{"compound": "VMn3", "space_group": "Pm-3m, no. 221", "method": "PBEsol", "D(E) averaged from about 0.2 eV below to about 0.2 eV above E_F [states/eV per atom]": 1.494, "average electron speed at the Fermi level [10⁵ m/s]": 3.608}
{"compound": "V5Te2", "space_group": "I4/mmm, no. 139", "method": "HSE06+D3(BJ)", "bulk modulus B [GPa]": 118}
{"compound": "Ag3POS3", "space_group": "Cm", "method": "PBEsol", "enthalpy of formation [eV per atom]": -0.42}
{"compound": "Pb5SnTe6", "space_group": "C2/m", "method": "GFN1-xTB (tight binding)", "lowest zone-centre optic mode frequency (negative when imaginary) [cm⁻¹]": 37.58}
{"compound": "H3PO4", "space_group": "Cm, no. 8", "method": "r2SCAN+D3(BJ)", "enthalpy of formation [eV per atom]": -1.63, "observed": "H3PO4 (P21/c): formation enthalpy -1279 kJ/mol (single crystal, 298.15 K, relative to white phosphorus)"}
{"compound": "LaLuO3", "space_group": "P3m1", "system": "-0.75% uniaxial strain along [11-20]", "method": "HSE06@PBE", "computed bandgap energy [eV]": 5.99, "observed": "LaLuO3 (Pnma): optical gap 5.6 eV (at an unstated temperature, on a single crystal)"}
{"compound": "C6Br4O6Ru2", "space_group": "C2/m, no. 12", "system": "+2.4% shear strain between [100] and [010]", "method": "HSE06+D3", "computed smallest direct gap [eV]": 3.587, "elastic strain energy [meV/atom]": 0.176, "shear stress [GPa]": 0.109}
{"compound": "Ru3Ni3Ge2Si2", "space_group": "Cm, no. 8", "system": "+1% biaxial strain in the (010) plane", "method": "r2SCAN+rVV10", "D(E) averaged from about 0.2 eV below to about 0.2 eV above E_F [states/eV per atom]": 0.659, "elastic strain energy [meV/atom]": 1.828, "avg. in-plane stress (+ = tension) [GPa]": 2.179}